First-principles data

## C54 TiSi2 in Fddd, #70
SevenNet-l3i5 (machine-learned potential) results
average volume per atom: 14.2 A^3/atom
experiment: volume = 14.14 Å³/atom (diffraction)

## rutile GeO2 in P42/mnm
HSE06@PBE results
calculated E_g: 3.42 eV
experiment: band gap = 4.68 eV (rutile, 10 K, optical absorption)

## orthorhombic TiTaAl4 in Amm2, #38, (010)-oriented surface, 7.9-Å-thick slab
DFT (PBE) results
γ_surf: 1.77 J m-2

## cubic Ag4IBr3 in Pm-3m, #221
SevenNet-0 (machine-learned potential) results
enthalpy of formation: -0.39 eV per atom

## tetragonal PdPb2 in I4/mcm, #140, Au on the Pd site, substitution level 1/8
DFT (PBE) results
DOS near E_F (about ±0.4 eV): 0.472 states/eV per atom

## trigonal CoIr2 in P-3m1, #164, (0001)-oriented surface, 6.4-Å-thick slab
RPBE results
WF: 5.28 eV

## monoclinic NaMgBO3 in C2/c, #15, Pb on the Na site, substitution level 1/6
r2SCAN meta-GGA results
cell length a: 5.101 Å
b: 8.839 Å
c: 5.605 Å
mean dopant–neighbour distance over the 8 closest atoms: 2.636 Å
ΔV_atom/V_atom: 6.425 %

## monoclinic Zr4CN3 in P2/m, #10, Se on the N site (site 1 of 3), substitution level 1/12
r2SCAN meta-GGA results
substitution energy E_sub: 3.56 eV

## tetragonal Na2ClF in P4/mmm, #123, (110)-oriented surface, 10.6-Å-thick slab
DFT (PBE) results
γ_surf: 0.03 J m-2

## trigonal In2GaP3 in P3m1, #156, neutral In on the P site (next to 4 In), 24-atom supercell under +0.5% (0001) biaxial strain ({111} of the parent cubic lattice), pure-element chemical potentials
DFT (PBE) results
remark: doubtful: it includes the strain energy of another functional's geometry
defect formation energy: 2.56 eV

## tetragonal In5P3Bi2 in I-4m2, #119, (100)-oriented surface, 6.6-Å-thick slab
r2SCAN meta-GGA results
WF: 4.51 eV

## rhombohedral ZnSiPAs in R3m, #160, (11-20)-oriented surface, 7.8-Å-thick slab
DFT (PBEsol) results
remark: doubtful: it includes the strain energy of another functional's geometry
γ_surf: 0.56 J m-2